With DFT-LDA, we obtain for MoCo₂Al (Fm3̄m, cubic) an atomic volume of 12 Å^3/atom.
Calculations on TmCuAs2 (P4/nmm) with DFT (PBE) (remark: not the ground state) yield an atomic volume of 19 Å^3/atom. Experiment gives TmCuAs2 (P4/nmm) a volume of 18.15 Å³/atom (295 K, diffraction).
Calculations on AlB₃P₄ (Imm2, orthorhombic) with GFN1-xTB (tight binding) yield an atomic volume of 19 Å^3/atom.
With PET-OMat-S (machine-learned potential), we obtain for Pb₂SnSe₃ (I4/mmm, tetragonal) (at 4 GPa) an atomic volume of 27 Å^3/atom.
Calculations on ordered Sn₀.₂₅Ge₀.₇₅ (P3m1, trigonal) with SevenNet-l3i5 (machine-learned potential) yield a ΔH_f of 0.0 eV per atom.
With DFT (PBEsol), we obtain for ScYAlN₃ (Imm2, orthorhombic) an atomic volume of 11 Å^3/atom.
Calculations on Pt₃In₃Sn₂ (Pmm2, orthorhombic) with DFT (PBE) yield a mean density of states in a window of roughly ±0.2 eV centred on E_F of 0.394 states/eV per atom.
With WC, we obtain for WTeO₆ (P4/mmm, tetragonal) (remark: doubtful: it includes the strain energy of another functional's geometry) a ΔH_f of -1.4 eV per atom.
With GW (G0W0 from PBEsol), we obtain for ordered Ga₀.₇₅Al₀.₂₅P (P3m1, trigonal) (+2% uniaxial strain along [0001], other dimensions held) a calculated direct band gap of 2.372 eV.
Calculations on Ga₄TeSe₂S (P3m1, trigonal) with PET-MAD-S 1.6+D3(BJ) (machine-learned potential) yield an elastic stiffness coefficient c44 of 11.27 GPa.
Calculations on alpha-NaAlO₂ (-0.5% uniaxial strain along [1-100]) with PBE+D3 yield a CBM effective mass of 0.40 m0.
Calculations on ZrWO₅ (Pmc2₁, orthorhombic) with rev-vdW-DF2 yield a theoretical density of 5.107 g/cm^3, a mean nearest-neighbour distance of 1.867 Å, an a-axis lattice constant of 3.545 Å, a unit cell dimension b of 11.71 Å, a cell parameter along the c axis of 5.561 Å and a mean bond length between the Zr site and its 4 nearest neighbours of 1.987 Å.
With MACE-MPA-0 (machine-learned potential), we obtain for AsNiO₃ (R3̄c, rhombohedral) (remark: not the ground state; doubtful: it relaxed to a cell whose proportions differ from the given one's by over 8%) an incompressibility of 132 GPa.
With DFT-LDA, we obtain for Hf2TiSiO8 (I-4m2) (-1% biaxial strain in the (001) plane) a CBM effective mass of 1.62 m0.
With DFT-LDA, we obtain for Pb₂HfSnO₆ (I4mm, tetragonal) a CBM effective mass of 0.32 m0.
With DFT (PBE), we obtain for In₂GaAs₂Sb (P3m1, trigonal) a mean density of states in a window of roughly ±0.2 eV centred on E_F of 0.067 states/eV per atom.
Calculations on HgCd₂S₂Se (P3m1, trigonal) with RPBE yield an atomic volume of 29 Å^3/atom.
With DFT (PBEsol), we obtain for Ti₂N₂O (Cmc2₁, orthorhombic) a CBM effective mass of 0.91 m0.
With PET-MAD-S 1.6 (machine-learned potential), we obtain for cubic PdS₂ (remark: doubtful: it includes the strain energy of another functional's geometry) a ΔH_f of -0.3 eV per atom. In the lab, PdS2 (Pbca) shows a formation enthalpy of -81 kJ/mol (298 K, thermochemical tables).
Calculations on PbZrO₂Se (P4/mmm, tetragonal) (at 5 GPa) with DFT (PBE) yield an a-axis lattice constant of 4.128 Å, a cell parameter along the c axis of 5.373 Å, a theoretical density of 7.424 g/cm^3, a mean nearest-neighbour distance of 2.359 Å, a shortest O–neighbor distance in the first coordination shell of 2.064 Å and a maximum distance from O to its first-shell neighbors of 2.065 Å.
Calculations on HfZr₂GeSe₈ (Pmm2, orthorhombic) with MACE-MPA-0 (machine-learned potential) yield an atomic volume of 30 Å^3/atom.
Calculations on HfFe₂ (Fd3̄m, cubic) with DFT (PBEsol) yield a lowest q = 0 optical phonon frequency ν_opt (minus sign if imaginary) of 148.8 cm⁻¹.
With DFT (PBEsol), we obtain for SnSb₂Te₄ (I4̄m2, tetragonal) a ΔH_f of -0.1 eV per atom. In experiments on SnSb2Te4 (R-3m), the formation enthalpy is -143.6 kJ/mol (298 K, EMF measurements).
Calculations on CaMgFeH₆ (F4̄3m, cubic) (+1.5% biaxial strain in the (110) plane, other dimensions held) with HSEsol yield a calculated VBM–CBM gap of 3.9 eV.
Calculations on Pt₂NiCu₉ (P4/mmm, tetragonal) with SevenNet-0 (machine-learned potential) yield an atomic volume of 12 Å^3/atom.
With r2SCAN meta-GGA, we obtain for ZrGeO4 (C2/m) (on the lattice of ZrTiO4) a calculated VBM–CBM gap of 3.5 eV.
Calculations on LaOs₃Si₂ (P6/mmm, hexagonal) with SevenNet-l3i5 (machine-learned potential) yield a ΔH_f of -0.5 eV per atom.
Calculations on InGaSeTe (R3m) (-1.5% biaxial strain in the (0001) plane) with PET-OMAD-S+D3(BJ) (machine-learned potential) (remark: without LO-TO splitting) yield an ω_max(Γ) of 261 cm⁻¹.
With DFT-LDA, we obtain for Sc₂ZnSiO₆ (P2₁/c, monoclinic) (+2.25% shear strain between [100] and [010]) a CBM effective mass of 2.10 m0.
Calculations on cubic perovskite KNiF₃ with RPBE yield an atomic volume of 14 Å^3/atom.
Calculations on Ga₂AlN₃ (P3m1, trigonal) (P3m1 order with 17% unlike pairs) with HSE03 yield a calculated VBM–CBM gap of 3.6 eV. In experiments on Ga2AlN3 (alloy, P63mc), the band gap is 4.09 eV (film, photoluminescence peak).
With PBE+D3(BJ), we obtain for InGa3Te2Se2 (P3m1) (+1% uniaxial strain along [0001]) an atomic volume of 28 Å^3/atom.